| compound | space group | system | method | remark | result | measured |
|---|---|---|---|---|---|---|
| monoclinic AlRh | C2/m | with the lattice vectors of AlCu | DFT (r2SCAN) | - | theoretical VBM–CBM gap 0.00 eV | - |
| rhombohedral As₂S₂Se | R3m | - | rev-vdW-DF2 | - | volume per atom 21.2 Å^3/atom | - |
| orthorhombic ordered In₀.₆Ga₀.₄As₀.₂Sb₀.₈ | Imm2 | - | DFT (r2SCAN) | - | volume per atom 31.3 Å^3/atom | - |
| rhombohedral Y₈Te₃ | R3̄m | at 8 GPa | DFT (PBEsol) | - | density of states N(E) averaged over approximately EF ± 0.4 eV 0.970 states/eV per atom | - |
| Sr3Al3Si2SbO14 | P321 | - | DFT (r2SCAN) | - | arithmetic mean of the Voigt and Reuss shear moduli 56.92 GPa; Young's modulus E in the Hill approximation 146.6 GPa; elastic stiffness coefficient c11 173.2 GPa; elastic stiffness coefficient c12 74.56 GPa; elastic stiffness coefficient c13 82.43 GPa | - |
| orthorhombic Cd₆SSe₂Te₃ | Pmm2 | - | r2SCANh | - | theoretical Eg^dir 1.497 eV | - |
| cubic Au₂ZnIn₃ | Pn3̄m | - | optB88-vdW | - | formation energy from the elements -0.18 eV/atom | - |
| 51R-SiC | - | - | DFT (r2SCAN) | - | formation energy from the elements -0.36 eV/atom | SiC (phase not stated): formation enthalpy -65.3 kJ/mol (298 K) |
| tetragonal Ca₄Zn₂N₂BiSb | P4/mmm | +3% shear deformation between [001] and [110] | MACE-MPA-0 (machine-learned potential) | - | E_strain 2.568 meV atom⁻¹; shear stress 1.308 GPa | - |
| CdZrO3 | R-3 | - | DFT (r2SCAN) | - | theoretical Eg^dir 3.956 eV | - |
| rhombohedral RbIF₆ | R3̄m | - | DFT (PBEsol) | - | Debye temperature ΘD from the average sound velocity 169.0 K | - |
| cubic Mn₃Ge | Pm3̄n | - | DFT (PBEsol) | - | volume per atom 11.1 Å^3/atom | - |
| monoclinic Cu₄AlGa₂BS₈ | C2 | (001) biaxial strain, ε = -1.5% | MACE-MPA-0 (machine-learned potential) | - | volume per atom 17.4 Å^3/atom | - |
| monoclinic SiF₄ | C2/c | (001) biaxial strain, ε = -1% | vdW-DF-C09 | - | E_strain 0.436 meV atom⁻¹; direction-averaged in-plane stress σip (positive for tension) -0.613 GPa | - |
| Sr2BiTaO6 | C2/m | on the lattice of Ba2BiTaO6 | DFT (PBEsol) | - | theoretical VBM–CBM gap 2.42 eV | - |
| rhombohedral Hf₂In₂C | R3̄m | - | DFT (PBEsol) | - | volume per atom 19.0 Å^3/atom | - |
| tetragonal Cr₅B₃ | I4/mcm | (001) biaxial strain, ε = +0.75% | PET-MAD-S 1.6 (machine-learned potential) | - | volume per atom 9.1 Å^3/atom | unstrained Cr5B3 (I4/mcm): volume 9.91 Å³/atom (diffraction) |
| rhombohedral ordered Hg₀.₅Mg₀.₅Te | R3m | - | HSE06@PBE | - | theoretical VBM–CBM gap 0.95 eV | - |
| Ge6S3Se2Te | Cm | -1.2% biaxial strain in the (001) plane | DFT (r2SCAN) | - | theoretical VBM–CBM gap 0.19 eV | - |
| rhombohedral MnIr₂In₄ | R3̄m | - | BEEF-vdW | not the ground state | net spin moment 0.50 μ_B/atom | - |
| bronze-phase TiO₂ | - | +1% [100] uniaxial strain, lateral dimensions fixed | GFN1-xTB (tight binding) | doubtful | average electron effective mass 2.51 m0 | unstrained TiO2 (anatase, I41/amd): electron mass 1 m_e (smallest effective mass, slightly oxygen-deficient) |
| rhombohedral NaGdO₂ | R3̄m | - | HLE17 | - | largest atomic spin magnetic moment 6.637 μ_B | - |
| orthorhombic Mn₂PtPdNi₄ | Pmm2 | - | MACE-MPA-0 (machine-learned potential) | - | compression modulus 184 GPa | - |
| tetragonal Mg₂KAlTe₄ | I4̄2m | - | DFT (LDA) | doubtful: it includes the strain energy of another functional's geometry | formation energy from the elements -0.73 eV/atom | - |
| hexagonal FeCo₄Pt | P6/mmm | +3% shear deformation between [0001] and [112̄0] | r2SCAN+rVV10 | - | net spin moment 1.79 μ_B/atom | - |
| tetragonal VPO₅ | P4₂/mbc | uniaxial strain ∥ [001]: -1% | WC | doubtful | hole effective mass (harmonic mean over directions) 5.518 m0 | - |
| tetragonal TaPd₂Ni | I4/mmm | - | SCAN+rVV10 | - | volume per atom 13.9 Å^3/atom | - |
| tetragonal SrPtGe₃ | I4mm | - | DFT (PBEsol) | - | density of states N(E) averaged over approximately EF ± 0.2 eV 0.323 states/eV per atom | - |
| Na2TlNbO4 | I-42m | -1% biaxial strain in the (110) plane | mTASK | - | average electron effective mass 0.77 m0 | - |
| rhombohedral CsBiSSe | R3m | (0001) biaxial strain, ε = +0.8% | DFT (LDA) | - | average electron effective mass 0.19 m0 | - |
| monoclinic Hf₂Pt₃SSe₉ | Cm | - | rev-vdW-DF2 | doubtful: the gap is so narrow that the bands may be inverted | average electron effective mass 0.66 m0 | - |
| La3Cu | Pnma | - | BEEF-vdW | doubtful: it includes the strain energy of another functional's geometry | energy relative to the Cmcm phase 18.27 meV atom⁻¹ | - |